crystal & space group & functional & result & experimental value \\
\hline
Cs2SnTe3 & C2/m & HSE06+D3 & calculated E_g^dir 1.62 eV; ρ 4.83 g/cm3; energy above the lowest-energy combination of other phases 24 meV atom⁻¹ & - \\
Cs5As3O10 & C2 & HSE06 & calculated E_g^dir 5.31 eV & - \\
BiMg2ScO6 & R3 & HSE06 & calculated E_g^dir 3.28 eV & - \\
K3YIr2Te6 & C2/m & HSE06 & calculated E_g^dir 1.75 eV; bandgap calculated with spin–orbit coupling (SOC) 1.25 eV & - \\
ZnAlPSe & R3m & HSE06+D3 & calculated E_g^dir 3.27 eV; bandgap calculated with spin–orbit coupling (SOC) 2.77 eV; ρ 4.02 g/cm3; energy above the lowest-energy combination of other phases 16 meV atom⁻¹ & - \\
CsPdSe & P2_1/c & HSE06 & calculated E_g^dir 1.02 eV; bandgap calculated with spin–orbit coupling (SOC) 0.82 eV & - \\
Mg3B2N4 & P42/nnm & HSE06 & calculated E_g^dir 3.65 eV; ρ 1.88 g/cm3; energy above the lowest-energy combination of other phases 145 meV atom⁻¹ & - \\
Zn4GeS6 & I-42d & HSE06 & calculated E_g^dir 3.24 eV; bandgap calculated with spin–orbit coupling (SOC) 3.22 eV; ρ 3.81 g/cm3; energy above the lowest-energy combination of other phases 18 meV atom⁻¹ & - \\
full-Heusler Fe2TiGe & Fm-3m & HSE06 & calculated E_g^dir 1.79 eV; bandgap calculated with spin–orbit coupling (SOC) 1.74 eV & - \\
tetragonal barium yttrium tantalate & - & HSE06 & calculated E_g^dir 5.08 eV; bandgap calculated with spin–orbit coupling (SOC) 5.02 eV & Ba2YTaO6 (Fm-3m): band gap = 4.6 eV (powder, diffuse reflectance) \\
Cs3AlP2 & C2/m & HSE06 & calculated E_g^dir 1.90 eV & - \\
zinc metaborate & R-3 & HSE06 & calculated E_g^dir 7.17 eV & - \\
dialuminum tritelluride & Cc & HSE06 & calculated E_g^dir 2.30 eV; bandgap calculated with spin–orbit coupling (SOC) 2.01 eV & Al2Te3 (hexagonal, P63mc): band gap = 2.2 eV; Al2Te3 (phase not stated): band gap = 2.5 eV \\
VO2F·H2O & P1 & HSE06 & calculated E_g^dir 3.90 eV & - \\
Cu4MoO5 & P-43m & HSE06 & calculated E_g^dir 3.81 eV; bandgap calculated with spin–orbit coupling (SOC) 3.54 eV; ρ 2.98 g/cm3; energy above the lowest-energy combination of other phases 45 meV atom⁻¹ & - \\
Cu16Se3S5 & P1 & HSE06 & calculated E_g^dir 1.08 eV & - \\
GaRhO3 & R-3 & HSE06 & calculated E_g^dir 3.39 eV; bandgap calculated with spin–orbit coupling (SOC) 3.34 eV & - \\
Hg3ZnTeS3 & R3m & HSE06 & calculated E_g^dir 0.71 eV; bandgap calculated with spin–orbit coupling (SOC) 0.59 eV & - \\
LuV2O6 & P-1 & HSE06 & calculated E_g^dir 2.37 eV; ρ 5.86 g/cm3 & - \\
palladium(II) selenite & P2_1/m & HSE06+D3 & calculated E_g^dir 3.43 eV; bandgap calculated with spin–orbit coupling (SOC) 3.03 eV; ρ 5.22 g/cm3; energy above the lowest-energy combination of other phases 6 meV atom⁻¹ & PdSeO3 (P21/m): optical gap = 2.71 eV (nanostructure, 2 layers, UV-vis absorption) \\
K2C6ON8 & Fddd & HSE06 & calculated E_g^dir 3.37 eV & - \\
SrO3 & Aea2 & HSE06 & calculated E_g^dir 4.48 eV; bandgap calculated with spin–orbit coupling (SOC) 4.48 eV & - \\
Na2La2Ag(BO3)3 & Amm2 & HSE06 & calculated E_g^dir 4.77 eV & - \\
SrMgBe4N4 & P4cc & HSE06 & calculated E_g^dir 3.36 eV; bandgap calculated with spin–orbit coupling (SOC) 3.15 eV; ρ 2.83 g/cm3; energy above the lowest-energy combination of other phases 160 meV atom⁻¹ & - \\
Cd4(OH)BrCl4F2 & R-3m & HSE06+D3 & calculated E_g^dir 2.11 eV; ρ 4.79 g/cm3 & - \\
K3BiS4 & I-43m & HSE06 & calculated E_g^dir 2.16 eV & - \\
Ga7Te10 & R32 & HSE06 & calculated E_g^dir 1.62 eV & - \\
NaRuO4 & I41/a & HSE06 & calculated E_g^dir 1.80 eV & - \\
CsWS3 & Immm & HSE06 & calculated E_g^dir 2.49 eV & - \\
SrGa4O7 & C2/c & HSE06 & calculated E_g^dir 4.35 eV; bandgap calculated with spin–orbit coupling (SOC) 4.35 eV; ρ 4.63 g/cm3; energy above the lowest-energy combination of other phases -17 meV atom⁻¹ & - \\
LiB3N & P2_1/c & HSE06 & calculated E_g^dir 1.45 eV & - \\
Ti2GeO6 & Pbcn & HSE06 & calculated E_g^dir 4.21 eV & - \\